Task: estimate the PBEsol result for MnPtPd₂Ni₄ in P4mm.
Answer: N(E) within ~0.2 eV of E_F 1.458 states/eV per atom, spin polarization near the Fermi level -29.98 % and largest on-site spin moment 3.300 Bohr magnetons

Q: What does optB86b-vdW give for ordered Hf₀.₈Zr₀.₂S₀.₄Se₁.₆ in P3m1?
A: The calculated smallest direct gap is 0.968 eV.

Q: What does vdW-DF-C09 give for cubic SrHfO3 in Pm-3m?
A: The calculated smallest direct gap is 3.960 eV.
In experiments on SrHfO3 (Pnma), the band gap is 6.1 eV (film, spectroscopic ellipsometry).

Q: What does LDA give for Ga₄Cl₇ in R3̄m?
A: The orientationally averaged effective hole mass (harmonic average) is 2.411 m_e.

Task: estimate the PBE result for Ba2Pd4PGe3 in P4mm (remark: doubtful: the k-mesh, or the interpolation on it, may be too coarse).
Answer: N(E) within ~0.2 eV of E_F 0.494 states/eV per atom

Q: What does HSE06@PBE give for Bi₂Te₃ in R3̄m?
A: The calculated smallest direct gap is 0.532 eV.
In experiments on Bi2Te3 (R-3m), the smallest direct gap is 0.18 eV.

Q: What does SCAN give for Fe in Fm3̄m (remark: doubtful)?
A: The N(E) within ~0.2 eV of E_F is 1.536 states/eV per atom and the Fermi-surface average of v_F is 3.845 10⁵ m/s.

Q: What does SevenNet-0 (machine-learned potential) give for PtCuAl₂ in P3m1?
A: The elastic stiffness coefficient c44 is 28.96 GPa, the isotropic Poisson ratio (VRH) is 0.415, the polycrystalline longitudinal elastic wave velocity v_l is 4.139 km/s, the polycrystalline transverse sound velocity is 1.581 km/s and the Debye temperature derived from elastic moduli is 216.2 K.

Q: What does PBE give for Ba2MnHgS4 in P4/mmm (spins alternating (100) planes) (remark: doubtful)?
A: The energy relative to the FM-initialized state is 14.44 meV per Mn atom.

Q: What does PBE give for rutile-type IrO₂ ((110) plane strained biaxially by +1%)?
A: The minimum optical phonon frequency ω_min at the Γ point (imaginary modes negative) is 170.7 cm-1.

Q: What does revPBE give for ZnSiP₂ in Pmm2?
A: The volume is 19.9 Å³ per atom.

Task: estimate the non-SCC DFTB (tight binding) result for quartz (SiO₂) in P3₁21 (+2.25% biaxial strain in (0001), no Poisson relaxation) (remark: without LO-TO splitting).
Answer: highest phonon wavenumber at q = 0 (without LO–TO splitting) 1189 cm-1
When unstrained SiO2 (P3221) is measured, the highest zone-centre phonon is 1157 cm⁻¹ (1.5 K, infrared reflectivity fit).

Task: estimate the PBEsol result for La₃Sn in Pm3̄m.
Answer: K_0 49 GPa

Q: What does PBE+D3 give for hexagonal Li₃P in P6₃/mmc ((0001) plane strained biaxially by +3%)?
A: The total energy per atom referenced to zero strain is 9.835 meV atom⁻¹ and the avg. in-plane stress (+ = tension) is 3.530 GPa.

Task: estimate the SevenNet-l3i5+D3(BJ) (machine-learned potential) result for Cs₂CdZnO₃ in Pc (+3% biaxial strain in (100), no Poisson relaxation).
Answer: total energy per atom referenced to zero strain 13.89 meV atom⁻¹ and avg. in-plane stress (+ = tension) 3.555 GPa

Task: estimate the PBE result for chalcopyrite MgSiP₂ in I4̄2d ((001) plane strained biaxially by +3%).
Answer: orientationally averaged effective hole mass (harmonic average) 0.333 m_e, total energy per atom referenced to zero strain 8.618 meV atom⁻¹ and avg. in-plane stress (+ = tension) 2.135 GPa

Task: estimate the PET-MAD-S 1.6 (machine-learned potential) result for MgAg₃ in I4/mmm.
Answer: volume 17.6 Å³ per atom
Measurements on MgAg3 (Pm-3m) find a volume of 17.34 Å³/atom (diffraction).

Q: What does HSE06@PBE give for ZnRh₂O₄ spinel ((001) plane strained biaxially by +2%)?
A: The calculated smallest direct gap is 2.602 eV.
Experiment gives unstrained ZnRh2O4 (spinel, Fd-3m) a band gap of 2.2 eV (approximate value).

Q: What does PBEsol give for Mn₃Co₆Ga₂Sn in P3̄m1 (-2.4% uniaxial deformation along [0001])?
A: The N(E) within ~0.4 eV of E_F is 0.540 states/eV per atom, the largest on-site spin moment is 2.836 Bohr magnetons, the total energy per atom referenced to zero strain is 7.718 meV atom⁻¹ and the tension-positive uniaxial stress is -9.153 GPa.

Task: estimate the PET-MAD-S 1.6 (machine-learned potential) result for Na2HCl in R-3m.
Answer: volume 18.5 Å³ per atom

Q: What does PBE give for KYCr₂O₆ in P4/mmm (in the unit cell of RbYCr₂O₆)?
A: The DOS at the Fermi level is 0.333 states/eV per atom, the spin polarization near the Fermi level is 100 % and the largest on-site spin moment is 1.590 Bohr magnetons.

Task: estimate the r²SCAN+rVV10 result for Pb₂ZrSnO₆ in P4/mmm (remark: doubtful).
Answer: orientationally averaged effective hole mass (harmonic average) 1.629 m_e

Task: estimate the r2SCAN result for a sheet of BSb (+2.4% biaxial strain in its plane).
Answer: IP 4.78 eV

Q: What does r²SCAN+rVV10 give for L10 PdFe in P4/mmm?
A: The N(E) within ~0.2 eV of E_F is 0.621 states/eV per atom, the Fermi-surface average of v_F is 5.253 10⁵ m/s, the spin polarization near the Fermi level is -59.84 % and the largest on-site spin moment is 3.235 Bohr magnetons.
Measurements on it find an ordered moment of 3.01 μB (for Fe, extrapolated from room temperature to 0 K, by neutron diffraction).

Q: What does SCAN give for CdSiAs2 in R3m (+2.4% biaxial strain in the (0001) plane)?
A: The N(E) within ~0.2 eV of E_F is 0.225 states/eV per atom.

Q: What does SevenNet-l3i5 (machine-learned potential) give for Mg₃CdZn₂O₆ in P3m1?
A: The minimum optical phonon frequency ω_min at the Γ point (imaginary modes negative) is 45.72 cm-1.

Task: estimate the PBE result for α-quartz GeO2 in P3221 (-2% biaxial strain in the (10-10) plane).
Answer: c-axis lattice parameter 5.651 angstrom, mass per unit volume 4.129 g/cc, mean nearest-neighbor separation 1.763 angstrom, minimum first-shell distance around Ge 1.762 angstrom, first-shell Ge bond distance (max.) 1.770 angstrom and relative change in the (101̄0) interplanar spacing 1.654 %
Experimentally, unstrained GeO2 (alpha-quartz type, P3221) has a = 4.987, c = 5.652 Å (300 K, diffraction). Experimentally, unstrained GeO2 (hexagonal, P3121) has a density of 4.23 g/cm³ (298 K).

Task: estimate the PBE+D3(BJ) result for NaMgHCl₂ in P2/m.
Answer: enthalpy of formation -1.37 eV/atom

Task: estimate the r²SCAN+D3(BJ) result for InGa3Te4 in P3m1 (remark: doubtful: it includes the strain energy of another functional's geometry).
Answer: enthalpy of formation -0.41 eV/atom

Q: What does PET-MAD-S 1.6 (machine-learned potential) give for GaAl₂N₃ in P3m1 ((0001) plane strained biaxially by -0.5%)?
A: The total energy per atom referenced to zero strain is 0.744 meV atom⁻¹ and the avg. in-plane stress (+ = tension) is -2.239 GPa.

Q: What does r2SCAN give for PbTi₂SnO₆ in P4/mmm (under 1.5 GPa)?
A: The volumetric change is -0.763 %.

Task: estimate the LDA result for ordered KO₃Br₀.₅Cl₀.₅ in R3m (uniaxial [11̄00] strain of +3.6%, laterally clamped).
Answer: calculated E_g 4.26 eV